{"compound": "TiHfOS", "space_group": "P6_3mc, hexagonal", "method": "HSEsol+SOC", "average volume per atom [Å³/atom]": 12.7}
{"compound": "HfTiPd4Al2", "space_group": "P-6m2", "method": "BEEF-vdW", "average volume per atom [Å³/atom]": 16.8}
{"compound": "In2GaAlP4 (indium gallium aluminum phosphide)", "space_group": "Pm, monoclinic", "method": "LDA", "average volume per atom [Å³/atom]": 22.3}
{"compound": "intermetallic Co2AgAl", "space_group": "P3m1, trigonal", "system": "uniaxially strained by +1% along [1-100]", "method": "HSE06", "average volume per atom [Å³/atom]": 14.4}
{"compound": "ScIr2Pb", "space_group": "Fm-3m", "method": "HSE06", "average volume per atom [Å³/atom]": 17.3}
{"compound": "Sr2ScAg3", "space_group": "P4/mmm", "method": "r2SCAN+D3(BJ)+SOC", "average volume per atom [Å³/atom]": 25.1}
{"compound": "B20 RuGe", "space_group": "P2_13, cubic", "system": "uniaxially strained by -1% along [110]", "method": "r2SCAN", "average volume per atom [Å³/atom]": 14.2}
{"compound": "barium peroxide (BaO2)", "space_group": "Immm, orthorhombic", "method": "PBEsol", "average volume per atom [Å³/atom]": 17.8, "experiment": "BaO2 (I4/mmm): volume 16.52 Å³/atom (diffraction)"}
{"compound": "Sc6Al2O (scandium aluminum oxide)", "space_group": "Fm-3m, cubic", "method": "r2SCAN+rVV10", "average volume per atom [Å³/atom]": 19.0}
{"compound": "intermetallic BaAg2Sn2", "space_group": "I4/mmm, tetragonal", "method": "HSE06", "average volume per atom [Å³/atom]": 27.2, "experiment": "volume 26.26 Å³/atom (diffraction)"}
{"compound": "intermetallic TiNbCu2", "space_group": "P4/mmm, tetragonal", "method": "AM05", "average volume per atom [Å³/atom]": 14.1}
{"compound": "Y8Si5C", "space_group": "I-4, tetragonal", "system": "(001) biaxial strain, ε = +2.4%", "method": "HSE06", "average volume per atom [Å³/atom]": 24.1}
{"compound": "Ga4NAs3", "space_group": "Cm", "method": "HISS", "average volume per atom [Å³/atom]": 19.1}
{"compound": "Zn2GeSiN4", "space_group": "I-42m, tetragonal", "system": "uniaxially strained by -3% along [001]", "method": "optB86b-vdW", "average volume per atom [Å³/atom]": 10.8}
{"compound": "Pb4HgS5 (lead mercury sulfide)", "space_group": "R-3m, rhombohedral", "method": "PET-MAD-S 1.6 (machine-learned potential)", "average volume per atom [Å³/atom]": 25.6}
{"compound": "intermetallic LiMoOsAl", "space_group": "F-43m, cubic", "system": "(001) biaxial strain, ε = -1.2%", "method": "PET-OMat-S (machine-learned potential)", "average volume per atom [Å³/atom]": 13.8}
{"compound": "intermetallic MgZrCu4", "space_group": "F-43m, cubic", "method": "r2SCAN", "average volume per atom [Å³/atom]": 14.3}
{"compound": "ordered In0.5Ga0.5P", "space_group": "Cmmm, orthorhombic", "system": "at a pressure of 1.5 GPa", "method": "PET-OMat-S (machine-learned potential)", "average volume per atom [Å³/atom]": 24.3}
{"compound": "PtCaAs2O8", "space_group": "C2/m, monoclinic", "system": "(001) biaxial strain, ε = +1%", "method": "r2SCAN", "average volume per atom [Å³/atom]": 13.1}
{"compound": "NaBiHf2O6 (sodium bismuth hafnium oxide)", "space_group": "R3, rhombohedral", "system": "uniaxially strained by +2% along [11-20]", "method": "PBEsol", "average volume per atom [Å³/atom]": 13.4}
{"compound": "ordered Sn0.25Si0.25Ge0.5", "space_group": "P3m1, trigonal", "system": "at a pressure of 3 GPa", "method": "GFN1-xTB (tight binding)", "average volume per atom [Å³/atom]": 24.5}
{"compound": "ordered Ge0.25Si0.75", "space_group": "I-42d, tetragonal", "method": "GFN1-xTB (tight binding)", "average volume per atom [Å³/atom]": 22.6}
{"compound": "ZrMgSi", "space_group": "P-6m2", "method": "r2SCAN", "average volume per atom [Å³/atom]": 18.5}
{"compound": "PdPbF6 (palladium lead fluoride)", "space_group": "R-3, rhombohedral", "method": "r2SCAN", "remark": "doubtful: two programs disagree under PBEsol", "average volume per atom [Å³/atom]": 15.4}